DFT results

CuPt-type InGaAs2 was studied in DFT-PBE, where its V/N equals 26.7 Å³ per atom.
ScAlN2 in R-3m (in the InAlN2 lattice) was studied in DFT-HSE06, where its calculated band gap equals 2.10 eV.
Li3N in P6/mmm ((0001) biaxial strain, ε = -1%) was studied in DFT-r2SCAN (remark: without LO-TO splitting), where its highest-frequency Γ mode without LO–TO splitting equals 676 cm-1.
Within DFT (LDA), hexagonal MoP (uniaxial [0001] strain of -0.8%) is found to have a V/N of 14.0 Å³ per atom. Experimentally, unstrained MoP (P-6m2) has a volume of 14.35 Å³/atom (diffraction).
KYNb2O6 in P4/mmm was studied in MACE-MPA-0 (machine-learned potential), where its Hill-averaged shear modulus GH equals 63.84 GPa, its E_Hill equals 171.0 GPa, its elastic constant C11 equals 316.0 GPa, its elastic constant C12 equals 100.0 GPa, its elastic constant C13 equals 101.8 GPa and its elastic constant C33 equals 357.1 GPa.
Si3Ge5 in Pm ((010) biaxial strain, ε = +1%) was studied in DFT-PBEsol, where its E_strained − E_unstrained equals 2.374 meV per atom and its average in-plane normal stress (+ tensile, − compressive) equals 1.747 GPa.
A sheet of GeBi2Te4 was studied in DFT-PBEsol (remark: doubtful), where its electron affinity equals 4.25 eV.
Within DFT-PBEsol, MgZn in P6_3/mmc ((0001) biaxial strain, ε = -2%) (remark: doubtful) is found to have an E_strained − E_unstrained of 5.365 meV per atom.
Within DFT (LDA), 6R-CaGe2 is found to have a V/N of 22.2 Å³ per atom.
Within DFT-PBE, Al5PAs4 in I-4 is found to have a calculated Eg^dir of 2.019 eV.
CuAu-ordered InGaP2 in P-4m2 was studied in DFT (LDA) (remark: without LO-TO splitting), where its highest-frequency Γ mode without LO–TO splitting equals 347 cm-1. As measured, InGaP2 (alloy, F-43m) has a highest zone-centre phonon of 372 cm⁻¹ (infrared transmission).
NbSSe in P6_3mc (1 GPa) was studied in r²SCAN+D3(BJ), where its V/N equals 20.4 Å³ per atom.
Within DFT-PBE, LaYSc2O6 in P-6m2 (+3% uniaxial strain along [1-100]) is found to have an E_strained − E_unstrained of 5.732 meV per atom and a uniaxial normal stress (compression negative) of 4.360 GPa.
Within DFT-PBEsol, rock salt ScAs is found to have an enthalpy of formation of -1.42 eV/atom. As measured, it has a formation enthalpy of -272.7 kJ/mol (NaCl type, 298 K).
MnS2 in Pa-3 (spin polarisation off) was studied in DFT-PBEsol, where its calculated band gap equals 0.00 eV.
MgZnSe2 in Cm ((100) biaxial strain, ε = -1.6%) was studied in PET-MAD-S 1.6 (machine-learned potential), where its E_strained − E_unstrained equals 3.460 meV per atom and its average in-plane normal stress (+ tensile, − compressive) equals -1.429 GPa.
Ru2FeTa in Fm-3m was studied in PET-OMat-S (machine-learned potential), where its speed of sound (longitudinal, polycrystalline) equals 5.267 km/s, its transverse sound velocity vt of the polycrystalline aggregate equals 2.663 km/s and its θD from elastic constants equals 362.7 K.
NaBiF6 in R-3 was studied in PBE0@PBE, where its calculated band gap equals 6.04 eV.
bulk Janus 3R-MoSSe was studied in r²SCAN+rVV10, where its calculated Eg^dir equals 1.777 eV.
Ba2OI2 in Ibam was studied in MACE-MPA-0 (machine-learned potential), where its V/N equals 37.3 Å³ per atom.
Within rev-vdW-DF2, Ga2SeTe2 in R-3m is found to have a V/N of 25.0 Å³ per atom.
Within PBEsol+D3(BJ), Cd2SSe in P-6m2 ((0001) biaxial strain, ε = +1.2%) is found to have a wavenumber of the lowest-lying optical phonon at the Brillouin zone centre (negative if imaginary) of 71.54 cm-1.
K2BaSi4 in Ima2 (+1.5% biaxial strain in the (001) plane) was studied in HSEsol, where its calculated band gap equals 1.70 eV.
Nb6AlAs in Pm-3 was studied in PBE+D2 (remark: doubtful: it includes the strain energy of another functional's geometry), where its enthalpy of formation equals -0.25 eV/atom.